Computed values

| Compound | Symmetry | System | Method | Result | expt. |
|---|---|---|---|---|---|
| CuBe4O4F | R-3m, no. 166 | temperature: 300, grain: 20 | Boltzmann equation in r²SCAN+U | κl,avg (300 K, phonon BTE, r2SCAN+U) 101.60 W/(m K); minimum over directions of the lattice thermal conductivity κl at 300 K from Boltzmann transport using r2SCAN with a Hubbard U correction 41.00 W/(m K); lattice thermal conductivity anisotropy κ_max/κ_min at 300 K (r2SCAN+U, BTE) 3.22; mean relative phonon linewidth at 300 K (BTE, r2SCAN+U) 0.34 %; proportion of κ_lat due to intermode phonon tunnelling at 300 K (Boltzmann transport, r²SCAN+U) 0.29 %; κl,avg at T = 300 K and grain size d = 20 nm from r²SCAN+U 26.9 W/(m K) | - |
| BeBON | P-6m2, no. 187 | - | r²SCAN+rVV10 | E_f -2.09 eV atom⁻¹ | - |
| TlCuZnI4 | I222 | - | r²SCAN | modulus of rigidity (G) 8 GPa; elastic modulus 19 GPa | - |
| tungsten trioxide (2 0 -1) surface | C2, no. 5 | - | r²SCAN | surface energy σ 0.53 J/m^2 | - |
| HgZn3Se4 | Pmn2_1, no. 31 | - | r²SCAN+rVV10 | ρ_calc 6.19 g/cm^3; energy relative to competing phases 15 meV atom⁻¹; cohesive energy of the solid 2.74 eV atom⁻¹ | - |
| (NOF2)(BF4) | C2, no. 5 | - | r²SCAN+rVV10 | average volume per atom 11.4 A^3/atom | - |
| Zr3S2 (10-15) surface | P6_3/mmc, no. 194 | - | r²SCAN | surface energy σ 1.68 J/m^2 | - |
| orthorhombic ruthenium diboride | - | - | anisotropic Eliashberg theory in PBEsol | critical temperature within the anisotropic Migdal–Eliashberg formalism 0.9 K | superconducting temperature = 1.5 K (by magnetic susceptibility, on a polycrystal) |
| YIn2N3 | Cmc2_1, no. 36 | - | r²SCAN | net magnetization 0.00 Bohr magnetons per atom | - |
| La2AsCl2 | R-3m, no. 166 | - | Meep, on r²SCAN | 193 nm extinction ratio as a wire-grid polarizer 33.7 dB; wire-grid polarizer transmittance at 193 nm 28 % | - |
| NaCaSi4 | R-3m, no. 166 | - | r²SCAN | spectral width of the hyperbolic region 0.35 eV; C*ab 7; lightness in CIE L*a*b* colour space 63; red–green coordinate a* 2; CIE b* -7; minimum ħω_p over polarizations 2.23 eV | - |
| PuB2 | P6/mmm | - | r²SCAN | E_f -0.48 eV atom⁻¹ | - |